Computed values

cubic BaAu4Sb (space group F-43m) was studied in optB88-vdW, where its DOS within ~0.2 eV of E_F equals 0.348 states/eV per atom.

orthorhombic CsBeBr2Cl (space group Cmc2_1) was studied in PET-OMAD-S (machine-learned potential), where its V/N equals 32 Å^3/atom.

tetragonal MgBePb2As4 (space group I-4) was studied in rSCAN (remark: doubtful: the gap is so narrow that the bands may be crossed or inverted), where its computed energy gap equals 0.0 eV.

orthorhombic Ba2Zn3Sn (space group Pmm2) was studied in PBEsol (remark: without LO-TO splitting), where its highest optical phonon frequency at Γ equals 178 cm-1.

orthorhombic NbVPt8 (space group Cmmm) was studied in PBEsol+DMFT, where its maximum long-time d-shell magnetic moment in the paramagnetic phase equals 0.380 μB, its instantaneous d-shell moment (maximum over sites) equals 1.891 μB and its QP mass enhancement equals 1.097.

Within PBEsol, rhombohedral AgCNS (space group R3m) (ε_[1-100] = +1%, uniaxial) (remark: without LO-TO splitting) is found to have a highest optical phonon frequency at Γ of 2164 cm-1. Measurements on unstrained AgCNS (C2/c) find a highest zone-centre phonon of 2150 cm⁻¹ (powder, Raman).

rhombohedral Sn9Si (space group R3m) (ε_biax = +3% in the (0001) plane, all other strains zero) was studied in PBEsol (remark: without LO-TO splitting), where its highest optical phonon frequency at Γ equals 294 cm-1.

Within PBEsol, hexagonal CrP2 (space group P6_3/mmc) is found to have a second-order elastic constant C33 of 485.4 GPa, a second-order elastic constant C44 of 101.2 GPa, a Poisson's ratio ν_H in the Hill approximation of 0.288, a longitudinal wave velocity of the polycrystalline aggregate of 7.473 km s⁻¹, a polycrystalline shear wave velocity of 4.075 km s⁻¹ and a Debye temperature from elastic constants of 561.1 K.

orthorhombic Ti2NbSn (space group Cmcm) was studied in PBEsol, where its heat of formation equals -0.4 eV atom⁻¹.

Within PET-OMat-S (machine-learned potential), In6AlSb7 (space group R3m) is found to have an isotropic shear modulus μ (Hill approximation) of 17.74 GPa, a Hill Young's modulus E_H of 46.58 GPa, a second-order elastic constant C11 of 69.59 GPa, a second-order elastic constant C12 of 30.48 GPa, a second-order elastic constant C13 of 24.50 GPa and a second-order elastic constant C33 of 74.77 GPa.

monoclinic ZrTeS4 (space group C2/m) was studied in PET-OMAD-S+D3(BJ) (machine-learned potential) (remark: without LO-TO splitting), where its highest optical phonon frequency at Γ equals 322 cm-1.

orthorhombic TaRuPtCu (space group Pmmm) was studied in MACE-MPA-0 (machine-learned potential), where its heat of formation equals -0.4 eV atom⁻¹.

trigonal GeSi2 (space group P-3m1) (1.5 GPa) was studied in HSE06, where its computed direct band gap equals 2.014 eV.

Within OFR2, hexagonal YMo2B6 (space group P6/mmm) is found to have a V/N of 10 Å^3/atom.

F (space group Cmce) (at 2 GPa) was studied in PBEsol+D3(BJ), where its V/N equals 12 Å^3/atom.

Within PBEsol, pyrite-type PdSe2 (4 GPa) is found to have a V/N of 19 Å^3/atom. Experimentally, PdSe2 (Pbca) at ambient pressure has a volume of 21.20 Å³/atom (diffraction).

YPtAuAg (space group I-4m2) (+1% uniaxial strain along [001]) was studied in PBEsol (remark: without LO-TO splitting), where its highest optical phonon frequency at Γ equals 194 cm-1.

orthorhombic CsKPdCl4 (space group Pmmm) (biaxial ε_∥ = +3%, (001) plane) was studied in PBEsol, where its strain energy equals 4.273 meV/atom and its direction-averaged in-plane stress σ_ip (positive for tension) equals 0.666 GPa.

Within PBEsol, tetragonal ZrGa2Al3 (space group P-4m2) (remark: without LO-TO splitting) is found to have a highest optical phonon frequency at Γ of 323 cm-1.

tetragonal SrAu2ZnGa (space group I-4m2) was studied in HSE06, where its computed energy gap equals 0.0 eV.

orthorhombic Mg3ZnO4 (space group Pmmm) (biaxial ε_∥ = +2.4%, (001) plane) was studied in PBEsol, where its lowest zone-center optical phonon frequency (negative if imaginary) equals 150.3 cm-1, its orientation-averaged phonon thermal conductivity at 300 K equals 12.37 W/mK and its mean phonon thermal conductivity κ_ph at 300 K, excluding phonon-isotope scattering equals 12.63 W/mK.

Within LDA, Cd2PbHgSTe3 (space group Pm) is found to have a highest Γ-point phonon frequency of the simulation cell of 268.9 cm-1.

SrAu2Ga (space group R-3m) was studied in LDA, where its DOS within ~0.2 eV of E_F equals 0.448 states/eV per atom and its average Fermi velocity equals 7.788 10⁵ m/s.

Within r²SCAN, rhombohedral CdInPS (space group R3m) (ε_[0001] = -2.4%, uniaxial) is found to have a computed energy gap of 1.2 eV.